First-principles data

PBE run on CaGa3Si (space group I4mm) finished: volume per atom = 20.7 Å^3/atom
PBE run on ZrTaN2 (space group P-6m2), substitutional Ti on the Zr site, 1 in every 9 substituted (remark: doubtful: it includes the strain energy of another functional's geometry) finished: energy of substitution = 0.05 eV
MACE-MPA-0+D3(BJ) (machine-learned potential) run on ordered In0.75Ga0.25P (space group Amm2) finished: volume per atom = 24.5 Å^3/atom
r2SCAN+rVV10 run on ordered Ti0.5Zr0.5SSe (space group P-3m1), neutral vacant Zr site, 24-atom simulation cell finished: average outward relaxation of the first-neighbor shell around the defect = -0.020 Å, largest atomic shift in the host crystal = 0.020 Å
PBE run on PtCoCuNi5 (space group I2_12_12_1) finished: magnetic moment = 0.65 μB per atom
PBE0@PBE run on 2H-SnS2 (space group P-3m1), two-dimensional (2D) nanosheet, 4-layer-thick film finished: calculated direct gap E_g,dir = 3.180 eV; vs experimental value: bulk SnS2 (P-3m1): smallest direct gap = 2.88 eV (optical measurement)
PBEsol run on ordered In0.5Al0.5Sb (space group P-4m2), neutral vacant In site, 32-atom cell, μ_i = μ_i(pure element) finished: E_form = 2.43 eV
PBE+D3(BJ) run on PdTaNbS6 (space group Cm), sheet, 1 layer finished: workfunction = 5.51 eV
PBEsol run on KTiZrSnO6 (space group Cm) (remark: doubtful: the cell and its end members may not have kept one structure) finished: enthalpy of mixing ΔH_mix from the Amm2 end members KTiSn2O6 and KTiZr2O6 = -36.77 meV/atom
PBEsol run on ZnTe (space group P6_222), neutral vacant Te site, 24-atom simulation cell finished: average outward relaxation of the first-neighbor shell around the defect = 0.022 Å, largest atomic shift in the host crystal = 1.639 Å
ADP (force field) run on bcc Ta(111) slab, 6.7 Å thick film finished: surface formation energy = 3.23 J/m2; vs experimental value: Ta (Im-3m): mean surface energy = 2.5 J/m² (at the melting point)
PBEsol run on Rb2Hf2O5 (space group P4/mmm), neutral vacant Hf site, 36-atom simulation cell finished: average outward relaxation of the first-neighbor shell around the defect = 0.199 Å, largest atomic shift in the host crystal = 0.452 Å
PBEsol run on ordered Ga0.2Al0.8P (space group Imm2) finished: longitudinal sound velocity v_l (polycrystalline) = 7.425 km s⁻¹, v_t (polycrystal) = 4.168 km s⁻¹, elastic Debye temperature θ_D = 505.4 K
WC run on Mg2Mo3O8 (space group P6_3mc), neutral vacant O site (next to 2 Mg and 2 Mo), 26-atom simulation cell (remark: doubtful: the average over energy may be far from the value at the Fermi level itself, and can even change the other way) finished: N(E) within ~0.4 eV of E_F = 0.162 states/eV per atom
PBE run on LaSi2NbO8(100) slab (space group I-4m2), 3.4 Å thick film (remark: doubtful: it includes the strain energy of another functional's geometry) finished: surface formation energy = 0.72 J/m2
PBE+D3(BJ) run on ε-InSe, two-dimensional (2D) nanosheet, 1L nanosheet finished: electron affinity χ = 4.37 eV; vs experimental value: InSe (layered, R3m): electron affinity = 4.45 eV (few layers)
LDA run on ordered Hf0.5Zr0.5BrCl3 (space group P1) finished: volume per atom = 26.1 Å^3/atom
r²SCAN run on Si2GeC (space group P6_3mc), substitutional B on the C site, 1 in every 8 substituted finished: N(E) within ~0.4 eV of E_F = 0.108 states/eV per atom
HSE06@PBE run on thenardite (Na2SO4) (space group Fddd) finished: calculated energy band gap = 7.38 eV
PW91 run on SnSi4Ge5 (space group Cm), neutral Si vacancy (site 3 of 4), 30-atom cell finished: N(E) within ~0.4 eV of E_F = 0.210 states/eV per atom
vdW-DF run on ordered PbSe0.6Te0.4(100) slab (space group C2/m), 12.7 Å thick film finished: E_vac − E_VBM = 4.79 eV
PBE run on β-GaN, substitutional Ge on the Ga site, 1 in every 27 substituted finished: cell parameter a = 4.559 Å, average nearest-neighbor distance at the 4-coordinate dopant site = 1.919 Å, relative change in volume per atom = 0.683 %
PBEsol run on In2Sc2Cd2O7N (space group R3m), far configuration finished: net spin magnetic moment per cell = 2 Bohr magnetons, maximum spin magnetic moment on a single atom = 0.555 Bohr magnetons, defect–defect interaction energy (negative if attractive) = -0.364 eV
RPBE+D3 run on rock-salt MgO(110) slab, 4.5 Å thick film (remark: doubtful: it includes the strain energy of another functional's geometry) finished: surface formation energy = 2.88 J/m2; vs experimental value: MgO (Fm-3m): surface energy = 1.2 J/m² (experimental)
PBE run on Co2NiSi6 (space group Immm) finished: volume per atom = 12.9 Å^3/atom
non-SCC DFTB (tight binding) run on CSi2 (space group P3m1), (11-20) surface, 8.0 Å film finished: surface formation energy = 1.36 J/m2
PBE run on NiCuAl (space group Imm2) (remark: without LO-TO splitting) finished: ω_max(Γ) = 298 1/cm
PET-MAD-S 1.6 (machine-learned potential) run on ω-Zr(0001) slab (space group P6/mmm), 5.2 Å thick film finished: surface formation energy = 2.34 J/m2; vs experimental value: Zr (α (hcp), P63/mmc): mean surface energy = 1.9 J/m²
HSE06@PBE run on ordered Ge0.5Si0.5O2 (space group Pmn2_1), substitutional N on the O site (next to 1 Ge and 2 Si), with 6.25% nitrogen finished: calculated energy separation between the highest filled and lowest empty states = 2.657 eV, net spin magnetic moment per cell = 1 Bohr magnetons, maximum spin magnetic moment on a single atom = 0.300 Bohr magnetons
LDA run on SrCa2F6 (space group I4/mmm), neutral Sr vacancy, 36-atom cell, from the pure elements (remark: doubtful: it includes the strain energy of another functional's geometry) finished: E_form = 15.14 eV
HSE06@PBE run on LiBiO3 (space group R-3c), substitutional N on the O site, with 16.7% nitrogen finished: calculated largest gap near E_F = 1.558 eV, calculated energy separation between the highest filled and lowest empty states = 1.002 eV, net spin magnetic moment per cell = 1 Bohr magnetons, maximum spin magnetic moment on a single atom = 0.339 Bohr magnetons; vs experimental value: undoped LiBiO3 (Pccn): optical gap = 1.63 eV (diffuse reflectance)
PBE+D3+SOC run on ordered Sn0.5Ge0.5SeS, two-dimensional (2D) nanosheet (remark: doubtful: it includes the strain energy of another functional's geometry) finished: enthalpy of mixing from the two-dimensional end members SnGeSe4 and SnGeS4 of the same structure type = -3.044 meV/atom